First-principles data

At the DFT-LDA level, Sn2Ge2SeSTe2 [Pm] (-1.5% biaxial strain in the (001) plane) shows a cell volume per atom of 24.8 Å³/atom.
At the DFT (PBE) level, orthorhombic Sn3Se2Te [Immm] shows a cell volume per atom of 29.4 Å³/atom.
At the r2SCAN meta-GGA level, monoclinic NbSiO4 [P2] shows a cell volume per atom of 17.3 Å³/atom.
At the Stillinger-Weber (force field) level, rhombohedral ordered Hg0.5Zn0.5S0.5Se0.5 [R3m] shows a cell volume per atom of 24.0 Å³/atom.
According to DFT (PBEsol), trigonal In3GaAl2N6 [P3m1] (+1.5% (10-10) biaxial strain) has a cell volume per atom of 13.3 Å³/atom.
At the DFT (PBEsol) level, monoclinic Zr2TiGeO8 [Cm] (-2.4% (010) biaxial strain) shows a cell volume per atom of 12.6 Å³/atom.
According to PET-OMat-S (machine-learned potential), rutile vanadium dioxide [P42/mnm] (remark: doubtful: it relaxed to a cell whose proportions differ from the given one's by over 8%) has a cell volume per atom of 10.3 Å³/atom. Experiment gives VO2 (P42/mnm) a volume of 9.77 Å³/atom (diffraction).
According to PET-OMat-S+D3(BJ) (machine-learned potential), monoclinic Bi6Se2Te7 [C2/m] has a cell volume per atom of 32.7 Å³/atom.